Calculated properties

At the PW91 level, Sr₂RuNbO₆ [#123] (uniaxial strain ε = -2% along [110]) shows an electronic density of states near the Fermi level (within about 0.2 eV) of 0.235 states/eV per atom and a maximum spin magnetic moment on a single atom of 0.858 μB. At the LDA level, RhAl₃ [#221] shows a volume per atom of 13.9 Å³/atom. According to PBE, MgZrH₆ [#166] (cell parameters taken from CdZrH₆) has a calculated band-gap energy of 0.00 eV. According to PBE, wurtzite GaAs has a minimum optical phonon frequency ω_min at the Γ point (imaginary modes negative) of 56.28 cm^-1. At the PBEsol level, a freestanding sheet of BiSbCl₆ shows an E_vac − E_CBM of 4.33 eV. At the r2SCAN level, GaAl₄PAs₄ [#160] shows a static k value of 10.6. At the r2SCAN level, ScPt₃B [#221] shows a volume per atom of 15.2 Å³/atom. According to PBEsol, MnFeNi [I4mm] (+2.25% uniaxial strain along [001]) (remark: not the ground state) has a magnetic moment per atom of 1.26 μB/atom. At the PBE level, Ni₄GeS₈ [#216] shows an electronic density of states near the Fermi level (within about 0.4 eV) of 0.647 states/eV per atom. According to PBE, zinc blende MgS has a calculated minimum direct band gap of 3.359 eV. At the PET-OMAD-S (machine-learned potential) level, PbMgSSe [#160] shows an enthalpy of formation of -0.78 eV/atom. According to PBEsol, MoPd₂NiGe₂ [#115] has a volume per atom of 14.6 Å³/atom. At the PBEsol level, Pd₄GeSi [#174] (-1% isotropic strain within the (0001) plane) shows a volume per atom of 14.3 Å³/atom. At the GW (G0W0 from PBE) level, Li₃N [#191] shows a calculated band-gap energy of 1.83 eV. When it is measured, the band gap is 2.2 eV (300 K). According to RPBE, rutile SnO₂ has a volume per atom of 13.3 Å³/atom. Experimentally, it has a volume of 11.92 Å³/atom (diffraction). At the SevenNet-l3i5 (machine-learned potential) level, Ga₂AlSb₃ [#156] shows a shear modulus (VRH average) of 16.93 GPa, an E_VRH of 43.03 GPa, an elastic constant C11 of 55.81 GPa, an elastic constant C12 of 20.01 GPa, an elastic constant C13 of 17.58 GPa and an elastic constant C33 of 60.04 GPa.